Simulation summary

Formula; Symmetry; Case; Method; Remark; Volume per atom [Å³ per atom]; measured
Heusler MnCo2Ge; -; +1.6% uniaxial strain along [111]; OFR2; -; 11.4; -
orthorhombic Cl3F; Cmc21; -; PET-MAD-S 1.6+D3(BJ) (machine-learned potential); -; 23.9; -
orthorhombic CdPtSn2O6; Cmmm; -; BLYP; -; 13.9; -
cubic TiOsCoGa; F-43m; -; DFT-PBEsol; -; 13.0; -
C49-TiSi2; -; -; rev-vdW-DF2; -; 14.4; TiSi2 (Fddd): volume = 14.14 Å³/atom (diffraction)
gamma-InSe; -; -1% uniaxial strain along [1-100]; r2SCAN+D3(BJ); -; 29.4; -
rhombohedral ordered MgS0.8Te0.2; R3m; -; r2SCAN+D3(BJ)-ATM; -; 24.3; -
orthorhombic Ti4TaV3Mn2; Amm2; +1% uniaxial strain along [100]; BEEF-vdW; -; 14.7; -
cubic Hf4BN3; Pm-3m; -; DFT-PBEsol; -; 11.9; -
trigonal RbCdInF6; P312; -; DFT-PBEsol; -; 19.2; -
tetragonal AuBiF4; I41/amd; -; SevenNet-l3i5 (machine-learned potential); -; 16.0; -
Mg4Ga2AsPN8; Pm; -; PET-MAD-S 1.6 (machine-learned potential); -; 11.4; -
rhombohedral Y2ScInN4; R3m; -; DFT-PBEsol; -; 13.1; -
cubic Be4Se3O; P-43m; -1% uniaxial strain along [110]; GFN1-xTB (tight binding); -; 14.7; -
monoclinic TiHfMoSi6; P2; -; DFT-PBEsol; -; 14.2; -
Rb5AuI4; I4/mmm; +1.5% biaxial strain in the (001) plane; DFT (r2SCAN); -; 50.6; -
h-BN-type MgO; -; at 4 GPa; DFT-PBEsol; -; 10.7; MgO (Fm-3m) at ambient pressure: volume = 9.44 Å³/atom (diffraction)
tetragonal SrSiN2; I-42d; -; hybrid DFT (HSE06); -; 13.1; SrSiN2 (P21/c): volume = 13.71 Å³/atom (150 K, diffraction)
monoclinic Li5CuO4; C2/m; -; hybrid DFT (HSE06); -; 9.3; -
hexagonal MoN2; P-6m2; -3% biaxial strain in the (0001) plane; rVV10; -; 9.3; -
Sc4OSe3; Cmmm; -; hybrid DFT (HSE06); -; 17.9; -
hexagonal NiCo2Sn2; P-6m2; -; PET-OMat-S (machine-learned potential); not the ground state; 15.7; -
ZnTiTa; P4/nmm; -; MACE-MPA-0 (machine-learned potential); -; 16.7; -
trigonal MgZn3Se2Te2; P3m1; at 4 GPa; DFT-PBEsol; -; 24.6; -